Simulation summary

compound  space group  case  method  atomic volume [Å³ per atom]  measured
orthorhombic Cu3In2Sn  Amm2  -  r²SCAN  18.3  -
tetragonal HfCrAl6  P4/mmm  -  LDA  15.1  -
Sr2CuO3  Immm  +1.5% biaxial strain in the (100) plane  BEEF-vdW  15.5  unstrained Sr2CuO3 (Immm): volume = 14.54 Å³/atom (diffraction)
trigonal HfTaSe4  P-3m1  +0.5% (0001) biaxial strain  r2SCAN+D3(BJ)  23.7  -